Crystal; Space group; System; Theory; Remark; Result; measured
InGaPAs; Cm; -; r2SCAN; -; "lattice constant a 13.61 Å; b lattice parameter 4.087 Å; c-axis length 7.081 Å; density 4.974 g cm⁻³; average distance from each atom to its closest neighbor 2.445 Å; cell angle beta (conventional cell) 99.98 degrees"; -
BaIr2Tl5; Immm; at 4.5 GPa; r2SCAN; -; calculated energy band gap 0.00 eV; -
ScSb; Pm-3m; -; RPA@r2SCAN; -; enthalpy of formation -0.66 eV per atom; ScSb (Fm-3m): formation enthalpy = -224 kJ/mol, or -1.161 eV/atom (298 K, direct synthesis calorimetry)
CdHgS2; Pna2_1; (001) biaxial strain, ε = +1.5%; PBEsol; doubtful: the gap is so narrow that the bands may be inverted; electron effective mass m* 0.04 mₑ; -
Ag2CuAu9; C2/m; (100) biaxial strain, ε = +0.75%; HSE06; -; calculated energy band gap 0.00 eV; -
Pb5SnZnTe7; R3m; -; PBEsol; doubtful: the gap is so narrow that the bands may be crossed or inverted; calculated smallest valence-to-conduction band gap at the same k-point 0.331 eV; -
niobium diarsenide; Pa-3; -; MS2; -; mean density of states in a window of roughly ±0.4 eV centred on EF 1.252 states/eV per atom; -
C8H28F6N2O4V2; P-1; at 0.5 GPa; r2SCAN+D3(BJ); -; magnetization M 0.04 μ_B/atom; -